crystal & symmetry & system & observed & functional & volume [Å3/atom] \\
\hline
perovskite KZnF3 & Pm-3m & at 15 GPa & KZnF3 (Pm-3m) at ambient pressure: volume = 13.29 Å³/atom (diffraction) & LDA & 11 \\
CsErS$_2$ & R-3m & -1.2% (0001) biaxial strain & - & GGA-PBEsol & 27 \\
AsIMg$_2$ & R3m & - & - & r²SCAN & 27 \\
CaF$_6$Ni & R-3 & +4.5% [1-100] uniaxial strain & - & OFR2 & 13 \\
Bi$_2$KMg$_2$Na & P4mm & - & - & LDA & 30 \\
CuLa$_2$Si & Amm2 & - & - & GGA-PBEsol & 24 \\
AlC$_4$Hf$_2$Ta & Pmmm & - & - & r²SCAN & 12 \\
Mg$_3$Sc & P6$_3$/mmc & - & - & HSE & 23 \\
BaInO3 & Pm-3m & - & - & TPSS & 15 \\
BaO$_2$Zn & Cmcm & external pressure of 8 GPa & BaO2Zn (P3121) at ambient pressure: volume = 17.00 Å³/atom (diffraction) & r²SCAN & 14 \\
HfO$_3$Sr & R-3 & +1% (0001) biaxial strain & - & GGA-PBEsol & 15 \\
Ti2PdAu & Fm-3m & - & - & TM & 16 \\